- HfSiC2 (P-6m2): DFT-LDA electronic DOS in a window of about ±0.2 eV centered on the Fermi energy 0.180 states/eV per atom, avg. Fermi velocity vF 4.738 10⁵ m/s
- TiVGe2Si2 (F222), lattice fixed to that of HfTiGe2Si2: r2SCAN meta-GGA electronic DOS in a window of about ±0.2 eV centered on the Fermi energy 0.406 states/eV per atom
- AlTiBi2O6 (P4/mmm), lattice fixed to that of Gd2TiAlO6: GGA-PBEsol electronic DOS in a window of about ±0.2 eV centered on the Fermi energy 0.320 states/eV per atom
- MnNiP (P-62m), +1.6% biaxial strain in the (11-20) plane: r2SCAN meta-GGA electronic DOS in a window of about ±0.2 eV centered on the Fermi energy 0.600 states/eV per atom, spin polarisation near the Fermi level -13.73 %, maximum local spin moment 3.146 μB
- InAgB2C2 (P-3m1): LAK electronic DOS in a window of about ±0.2 eV centered on the Fermi energy 0.162 states/eV per atom
- B20 MnSi (P213), (001)-plane biaxial strain: -2.25%, cell clamped out of plane: GGA-PBEsol electronic DOS in a window of about ±0.2 eV centered on the Fermi energy 0.756 states/eV per atom, spin polarisation near the Fermi level -19.52 %, maximum local spin moment 0.779 μB, total energy per atom referenced to zero strain 20.13 meV atom⁻¹, avg. in-plane stress (+ = tension) -13.54 GPa [experiment: unstrained MnSi (cubic B20, P213): ordered moment 0.4 μB (for Mn, helimagnetic ordered state)]
- ReTe2, sheet: GGA-PBE electronic DOS in a window of about ±0.2 eV centered on the Fermi energy 0.671 states/eV per atom
- ThSi2 (Fm-3m): r²SCAN+SOC electronic DOS in a window of about ±0.2 eV centered on the Fermi energy 0.689 states/eV per atom, E − E(I41/amd) 850.9 meV atom⁻¹
- 3C-Ag, 2 GPa: GGA-PBE electronic DOS in a window of about ±0.2 eV centered on the Fermi energy 0.270 states/eV per atom, avg. Fermi velocity vF 14.04 10⁵ m/s
- MoTi3N2 (Imm2), -1.5% axial strain in the [010] direction: GGA-PBEsol electronic DOS in a window of about ±0.2 eV centered on the Fermi energy 0.671 states/eV per atom, total energy per atom referenced to zero strain 2.833 meV atom⁻¹, stress along the uniaxial loading direction (positive for tension) -4.917 GPa
- ordered Au3Sn0.5Ge0.5 (Pmm2): r²SCAN+SOC electronic DOS in a window of about ±0.2 eV centered on the Fermi energy 0.267 states/eV per atom
- B1 YTe: r2SCAN meta-GGA electronic DOS in a window of about ±0.2 eV centered on the Fermi energy 0.571 states/eV per atom, avg. Fermi velocity vF 7.999 10⁵ m/s, isotropic shear modulus μ (Hill approximation) 25.75 GPa, modulus of elasticity (Hill average) 68.39 GPa, elastic stiffness constant C11 164.4 GPa, elastic stiffness constant C12 17.20 GPa
- CuLi3 (Pm-3m), lattice fixed to that of Au3Cu: WC electronic DOS in a window of about ±0.2 eV centered on the Fermi energy 0.379 states/eV per atom, avg. Fermi velocity vF 6.396 10⁵ m/s
- PtCu (P4/mmm), at 6 GPa: GGA-PBE electronic DOS in a window of about ±0.2 eV centered on the Fermi energy 0.870 states/eV per atom, avg. Fermi velocity vF 4.080 10⁵ m/s
- CaF2-type NiSi2, 16 GPa: r2SCAN meta-GGA electronic DOS in a window of about ±0.2 eV centered on the Fermi energy 0.254 states/eV per atom, avg. Fermi velocity vF 6.226 10⁵ m/s
- PdTe2 (P-3m1), on the lattice of NiTe2: WC electronic DOS in a window of about ±0.2 eV centered on the Fermi energy 0.483 states/eV per atom
- TaAl (P3m1), lattice fixed to that of AlW: TPSS electronic DOS in a window of about ±0.2 eV centered on the Fermi energy 0.705 states/eV per atom
- IrCuSbAs (P3m1): GGA-PBE electronic DOS in a window of about ±0.2 eV centered on the Fermi energy 0.653 states/eV per atom, avg. Fermi velocity vF 4.923 10⁵ m/s
- NiPS3 (C2/m), +1.2% uniaxial strain along [010]: PBE+D3(BJ) (remark: not the ground state) electronic DOS in a window of about ±0.2 eV centered on the Fermi energy 0.290 states/eV per atom, spin polarisation near the Fermi level -1.05 %, maximum local spin moment 1.191 μB, total energy per atom referenced to zero strain 0.972 meV atom⁻¹, stress along the uniaxial loading direction (positive for tension) 1.538 GPa [experiment: unstrained NiPS3 (monoclinic layered honeycomb, C2/m): ordered moment 1.05 μB (for Ni, quoted from earlier experiment)]
- NbTiSi4 (I4/mmm), lattice fixed to that of ScNbSi4: AM05 electronic DOS in a window of about ±0.2 eV centered on the Fermi energy 0.758 states/eV per atom
- face-centered cubic Pt: PW91 electronic DOS in a window of about ±0.2 eV centered on the Fermi energy 1.784 states/eV per atom, avg. Fermi velocity vF 4.280 10⁵ m/s
- ordered Ta0.5Nb0.5N (P-6m2), +1.2% axial strain in the [1-100] direction: r2SCAN meta-GGA electronic DOS in a window of about ±0.2 eV centered on the Fermi energy 0.043 states/eV per atom
- PdNiSn2 (P-3m1): GGA-PBE electronic DOS in a window of about ±0.2 eV centered on the Fermi energy 0.526 states/eV per atom, avg. Fermi velocity vF 7.081 10⁵ m/s
- PdPtGeSi (Pm), -1% axial strain in the [100] direction: GGA-PBEsol electronic DOS in a window of about ±0.2 eV centered on the Fermi energy 0.249 states/eV per atom, total energy per atom referenced to zero strain 0.790 meV atom⁻¹, stress along the uniaxial loading direction (positive for tension) -1.645 GPa
- PdCo (P-6m2), -1.5% axial strain in the [0001] direction: GGA-PBEsol electronic DOS in a window of about ±0.2 eV centered on the Fermi energy 1.019 states/eV per atom, avg. Fermi velocity vF 3.319 10⁵ m/s, spin polarisation near the Fermi level -73.60 %, maximum local spin moment 1.913 μB, total energy per atom referenced to zero strain 2.888 meV atom⁻¹, stress along the uniaxial loading direction (positive for tension) -4.847 GPa [experiment: unstrained Co0.5Pd0.5 (alloy, Fm-3m): ordered moment 1.97 μB (for Co, magnetic diffuse neutron scattering)]
- ReMoS2Se2 (P-6m2), +1.2% (0001) biaxial strain: optB88-vdW electronic DOS in a window of about ±0.2 eV centered on the Fermi energy 0.455 states/eV per atom
- AlCoMnSi (F-43m), +0.75% axial strain in the [111] direction: vdW-DF-C09 (remark: doubtful) electronic DOS in a window of about ±0.2 eV centered on the Fermi energy 0.751 states/eV per atom
- MoTiSe2Te2 (P-6m2): vdW-DF electronic DOS in a window of about ±0.2 eV centered on the Fermi energy 0.468 states/eV per atom
- L12 Cu3Au (Pm-3m): MS2 electronic DOS in a window of about ±0.2 eV centered on the Fermi energy 0.249 states/eV per atom, avg. Fermi velocity vF 8.645 10⁵ m/s
- TiNb2Si6 (C222): AM05 electronic DOS in a window of about ±0.2 eV centered on the Fermi energy 0.252 states/eV per atom
- TiWO4 (I-4m2): rev-vdW-DF2 electronic DOS in a window of about ±0.2 eV centered on the Fermi energy 0.313 states/eV per atom
- Ga6AgIr (P-6m2), 4 GPa: GGA-PBEsol electronic DOS in a window of about ±0.2 eV centered on the Fermi energy 0.386 states/eV per atom